According to PET-OMat-S (machine-learned potential), Mg$_{2}$ZnCdIn$_{2}$ (P$\bar{4}$m2, no. 115) has a volume of 24 Å³/atom. According to PBEsol+D3(BJ), TiSe (titanium monoselenide) (P6$_{3}$/mmc, no. 194) has a volume of 16 Å³/atom. Experiment gives TiSe (P63/mmc) a volume of 17.06 Å³/atom (diffraction). At the DFT-r2SCAN level, monoclinic fergusonite lutetium niobate (under biaxial strain of +1% in the (001) plane) shows a volume of 12 Å³/atom. At the DFT-PBEsol level, NbTi$_{3}$N$_{4}$ (Pmmm, no. 47) shows a volume of 10 Å³/atom.